Computed values

HSE06+D3 gives ScSiTe$_{3}$ in R$\bar{3}$ a D$_{calc}$ of 4.890 g cm⁻³, an average distance from each atom to its closest neighbor of 2.551 Å, a length of lattice vector a of 6.997 Å, a unit-cell parameter c of 21.91 Å and an average first-shell bond length around the Te site of 2.506 Å. When it is measured, a = 6.996 Å (powder, X-ray diffraction).